Computed values

A N-on-O substitution (N_O) (5-fold site) in rhombohedral BaSrTi2O6 (R3m, rhombohedral) (doped with 16.7% nitrogen) was studied in r²SCAN, where its net μ_spin per cell equals 1 μ_B and its highest spin moment of any atom equals 0.655 μ_B.
Within GGA-PBE, a (001) slab of cubic CoSbS (P213, cubic) (8.8 Å thick layer) (remark: doubtful: the gap is so narrow that the bands may be crossed or inverted) is found to have a calculated electronic band gap of 0.14 eV. Experiment gives bulk CoSbS (Pbca) a band gap of 0.69 eV (polycrystal, Arrhenius slope of the intrinsic resistivity above 700 K).
Within MACE-MPA-0 (machine-learned potential), a (010) slab of orthorhombic TiSi2 (Immm, orthorhombic) (15.4 Å thick layer) is found to have a surface energy σ of 1.93 J/m^2.
CuPt-type InGaAs2 was studied in HSE, where its calculated direct gap Eg,dir equals 0.481 eV. Experiment gives Ga0.5In0.5As (alloy, F-43m) a band gap of 0.72 eV (polycrystal, 300 K, direct, n = 5e16 to 2.5e18 cm-3, photoconductivity).
Within HSE06+D3(BJ), a (111) slab of cuprite-type Ag2O (5.4 Å thick layer) is found to have an E_vac − E_VBM of 5.83 eV.
Within GGA-PBE, a (111) slab of antifluorite Ir2P (9.7 Å thick layer) is found to have a mean NN distance of 2.396 Å, a distance between the top and bottom atomic planes of the slab of 7.869 Å and a shortest interatomic distance of 2.389 Å.
Within GGA-PBE, orthorhombic Hf2SiGeO8 (Immm, orthorhombic) is found to have a mean atomic volume of 10.9 Å³/atom.
Ru (Fm-3m) was studied in WC+SOC, where its calculated electronic band gap equals 0.00 eV. In the lab, Ru (phase not stated) shows a band gap of 0 eV (a metal, no gap).
Within HSE, a (11-20) slab of trigonal CdHgZnSe3 (P3m1, trigonal) (4.2 Å thick layer) is found to have an E_vac − E_VBM of 6.18 eV.
Within HSE06@PBE, a (110) slab of beta-SiC (d_slab = 4.6 Å, hydrogen termination) is found to have an E_vac − E_CBM of 2.14 eV.
The (110) surface of chalcopyrite AgGaS2 (I-42d) (8.2 Å film) was studied in r²SCAN, where its E_vac − E_CBM equals 4.05 eV.
A film with its surfaces parallel to the (0001) planes of NbC (~9 Å thick, outermost Nb replaced by Al) was studied in GGA-PBE, where its work function equals 4.96 eV.
Within GGA-PBE, a (100) slab of orthorhombic TiMo (Cmmm, orthorhombic) (4.8 Å thick layer) is found to have a calculated electronic band gap of 0.00 eV.
cubic Ni2CuZn (Fm-3m, cubic) was studied in DFT-LDA, where its mean Fermi speed equals 6.053 10⁵ m/s.
A (100) slab of monoclinic Mg5CdO6 (C2/m, monoclinic) (4.6 Å thick layer) was studied in GGA-PBE, where its E_vac − E_VBM equals 3.80 eV.
A two-dimensional (2D) nanosheet of monoclinic WMoS2Se2 (Cm, monoclinic) (1 ML) was studied in GGA-PBEsol (remark: doubtful), where its E_vac − E_CBM equals 3.53 eV.